Formula, Space group, System, Theory, Result, experimental value
Co3C2, #164, -, DFT-r2SCAN, maximum local magnetic moment 1.97 Bohr magnetons; abs((N_↑ − N_↓)/(N_↑ + N_↓)) at E_F 58 %, -
InMoO6, #12, -, r²SCAN+rVV10, crystallographic density D_x 4.26 g/cm^3; energy relative to competing phases 64 meV/atom; energy of cohesion 4.81 eV atom⁻¹, -
BaSb2O6, #162, -, DFT-r2SCAN, crystallographic density D_x 5.56 g/cm^3; energy relative to competing phases -155 meV/atom; energy of cohesion 4.76 eV atom⁻¹, -
Mn4NiIr2Ga, I-4m2, (112) surface, DFT-r2SCAN, work function φ 4.30 eV, -
Ni2SiO4 olivine, -, -, r²SCAN+U, maximum local magnetic moment 1.72 Bohr magnetons; saturation magnetization 0.00 T; FM stabilisation energy against the most favourable competing order -4 meV per magnetic atom, "ordered moment 2.08 μB (for Ni, the larger of two sites' moments, at 2 K, by neutron diffraction, on a powder)"
CaLaN, #129, -, r²SCAN+rVV10, volume 24.8 Å^3/atom, -
YAlAs2, #141, -, r²SCAN+rVV10, crystallographic density D_x 5.07 g/cm^3; energy relative to competing phases 307 meV/atom; energy of cohesion 4.46 eV atom⁻¹; total DOS at the Fermi energy 0.03 per eV per atom, -
KSr2RuTc2O9, I4/mmm, -, DFT-HSE06, volume 12.1 Å^3/atom, -
Bi2HgB8N8, R-3m, -, vdW-DF3-opt2, E_form -1.06 eV atom⁻¹, -
ZnNi4O5, #12, -, r²SCAN+U, volume 9.3 Å^3/atom, -
Ta3C, #12, no spin, DFT-r2SCAN, E_form -0.48 eV atom⁻¹, -
Hf3Ti4Fe16In, #215, (100) face, DFT-r2SCAN, E_surf 2.47 J/m2, -